Simulation summary

AuCuBi2O2Se2 (space group P-4m2) was studied in DFT (r2SCAN), where its harmonic mean of the directional hole effective masses equals 0.413 mₑ. In3PtAu2 (space group P4/mmm) was studied in DFT-LDA, where its bulk modulus B0 equals 132 GPa. CoTi3Cu4 (space group P4mm) was studied in OFR2, where its reflectance (589 nm) equals 60.34 %, its 589 nm refractive index equals 2.722, its optical constant k at λ = 589 nm equals 3.688, its 193 nm refractive index equals 1.095 and its optical constant k at λ = 193 nm equals 1.938. Within DFT (r2SCAN), RhSi2 (space group Fm-3m) is found to have a cell volume per atom of 15.0 A^3/atom. Within hybrid DFT (HSE06), Sc2FeZn4Ge2 (space group I4/mmm) (no spin) is found to have a computed E_gap of 0.00 eV. Within hybrid DFT (HSE06), SnSi3C2Ge2 (space group P-4m2) (remark: doubtful: it includes the strain energy of another functional's geometry) is found to have a formation enthalpy of 0.15 eV per atom. Within HLE17, PbCd3SeTe3 (space group Pmm2) (remark: doubtful) is found to have a harmonic mean of the directional hole effective masses of 1.980 mₑ. CuIn5 (space group P4/mmm) (biaxial ε∥ = -1.5%, (100) plane) was studied in vdW-DF3-opt1, where its cell volume per atom equals 22.7 A^3/atom. Within DFT (r2SCAN), In3BP4 (space group Imm2) is found to have a computed E_gap of 0.00 eV. Pt5S3Se6Te (space group P3m1) was studied in v2-sregTM, where its computed E_gap equals 0.00 eV. MoPt2 (space group Immm) (biaxial ε∥ = +2%, (010) plane) was studied in MEAM (force field), where its cell volume per atom equals 15.1 A^3/atom. As measured, unstrained MoPt2 (Immm) has a volume of 14.77 Å³/atom (diffraction). Nb3SnS5Se3 (space group P3m1) (at p = 1 GPa) was studied in r²SCAN+rVV10, where its D(E) averaged from about 0.4 eV below to about 0.4 eV above EF equals 0.481 states/eV per atom. Within DFT (PBEsol), TaNi4 (space group R-3m) is found to have a polycrystalline shear wave velocity of 2.441 km s⁻¹ and an elastic-constant Debye temperature TD of 355.7 K. Within EAM (force field), Ta11Mo (space group Cmmm) is found to have an arithmetic mean of the Voigt and Reuss shear moduli of 70.97 GPa, a Young's modulus (Voigt–Reuss–Hill average) of 190.1 GPa, a Poisson's ratio νH in the Hill approximation of 0.339, a longitudinal wave speed cL in a polycrystal of 4.238 km s⁻¹, a polycrystalline shear wave velocity of 2.090 km s⁻¹ and an elastic-constant Debye temperature TD of 267.7 K. RuCu3Al3 (space group R3m) (ε = +2% along [11-20], all other strain components zero) was studied in hybrid DFT (HSE06), where its D(E) averaged from about 0.2 eV below to about 0.2 eV above EF equals 0.363 states/eV per atom, its strain energy per atom equals 3.378 meV/atom and its uniaxial normal stress (compression negative) equals 3.711 GPa. Within DFT-LDA, Cs2CuAuCl2Br4 (space group I4/mmm) ([100] axis strained uniaxially by -1%) is found to have a computed E_gap of 0.83 eV.